Simulation summary

Calculations on Cs2LiVI6 (P-3m1, #164) with WC yield a volume of 36.1 Å³ per atom.
Calculations on Sr3Ca3SeTeS4 (C2, #5) with DFT-r2SCAN yield a volume of 27.5 Å³ per atom.
With MACE-MPA-0 (machine-learned potential), we obtain for Ta3WTi2C6 (P-3m1, #164) a volume of 10.7 Å³ per atom.
With DFT-r2SCAN, we obtain for bcc yttrium (Im-3m, #229) (at 2 GPa) a volume of 32.0 Å³ per atom. Experiment gives Y (P63/mmc) at ambient pressure a volume of 33.79 Å³/atom (diffraction).
Calculations on aluminium(II) oxide (Imm2, #44) (-1% biaxial strain in the (010) plane) with DFT-PBEsol yield a volume of 14.5 Å³ per atom.
Calculations on NiGa3 (P4_2/mnm, #136) with DFT-r2SCAN yield a volume of 15.8 Å³ per atom.
With DFT-PBEsol, we obtain for carborundum (P-4m2, #115) a volume of 10.5 Å³ per atom. In experiments on SiC (R3m), the volume is 10.33 Å³/atom (diffraction).
Calculations on Rh4Co5 (I4/mmm, #139) with DFT-r2SCAN yield a volume of 12.5 Å³ per atom.
Calculations on Zn2PbSe4 (I-4) with DFT-PBEsol yield a volume of 25.5 Å³ per atom.
Calculations on Ag5Al4 (P-1, #2) (-1.5% uniaxial strain along [001]) with DFT-r2SCAN yield a volume of 16.3 Å³ per atom.
With DFT-r2SCAN, we obtain for Zr4PtCu (I422) a volume of 19.7 Å³ per atom.
Calculations on Sc5Pt4In (P4/mmm, #123) with DFT-PBEsol yield a volume of 18.2 Å³ per atom.
With PET-OMAD-S+D3(BJ) (machine-learned potential), we obtain for C6H8N2O2 (P21/c) (-1% biaxial strain in the (010) plane) a volume of 8.1 Å³ per atom. As measured, unstrained C6H8N2O2 (P21/c) has a volume of 9.13 Å³/atom (100 K, diffraction).
Calculations on C3Se8 (P-1) (at 1.5 GPa) with MACE-MPA-0+D3(BJ) (machine-learned potential) yield a volume of 22.0 Å³ per atom.
Calculations on VNiAs (Pnma) with DFT-PBEsol yield a volume of 12.6 Å³ per atom.
Calculations on Au4Ga3Bi3 (P3m1) (+0.5% biaxial strain in the (0001) plane) with DFT-r2SCAN yield a volume of 23.6 Å³ per atom.
With DFT (LDA), we obtain for ordered Cs1.5Rb0.5Se (P-4m2, #115) a volume of 44.0 Å³ per atom.
With rev-vdW-DF2, we obtain for GeSb4Se7 (P-3m1, #164) a volume of 26.3 Å³ per atom.
Calculations on TaMoSi2 (R-3m, #166) with PET-MAD-S 1.6 (machine-learned potential) yield a volume of 16.2 Å³ per atom.
Calculations on KO3I (P21/m) with AM05 yield a volume of 19.8 Å³ per atom. Measurements on KO3I (P1) find a volume of 17.78 Å³/atom (diffraction).
With mBEEF, we obtain for RbLi2AsCl6 (R-3) a volume of 27.7 Å³ per atom.
Calculations on Pt4Ag3Sn (I4/mmm) (-2.4% biaxial strain in the (110) plane) with DFT-PBEsol yield a volume of 15.8 Å³ per atom.
With DFT-PBEsol, we obtain for LiBaSr3B3N6 (R-3m, #166) a volume of 14.9 Å³ per atom.
Calculations on TbTe (Fm-3m) (+1% biaxial strain in the (110) plane) with DFT-PBEsol yield a volume of 29.3 Å³ per atom. In experiments on unstrained TbTe (Fm-3m), the volume is 28.51 Å³/atom (diffraction).
Calculations on BaSb (P-6m2) with DFT (LDA) yield a volume of 40.4 Å³ per atom.
Calculations on Fr3KBrCl3 (Amm2, #38) with DFT-HSE06 yield a volume of 44.2 Å³ per atom.
Calculations on ordered Cs2Rb0.5K0.5P (P-62m, #189) with PET-OMat-S (machine-learned potential) yield a volume of 44.8 Å³ per atom.
With DFT-r2SCAN, we obtain for VCd12 (Im-3, #204) a volume of 21.9 Å³ per atom.
Calculations on ordered Sn0.5Ge0.5Si2C2 (Cm, #8) (-3.6% biaxial strain in the (010) plane) with DFT-PBEsol yield a volume of 12.4 Å³ per atom.
Calculations on ordered In0.75Ga0.25SbSeTe2 (Pm, #6) with PET-OMAD-S+D3(BJ) (machine-learned potential) yield a volume of 26.7 Å³ per atom.
With PET-OMAD-S (machine-learned potential), we obtain for ZrPd3 (Pm-3m, #221) a volume of 15.6 Å³ per atom. In the lab, ZrPd3 (P63/mmc) shows a volume of 15.74 Å³/atom (diffraction).
Calculations on Zn3SSeTe (Imm2, #44) with PET-MAD-S 1.6 (machine-learned potential) yield a volume of 23.5 Å³ per atom.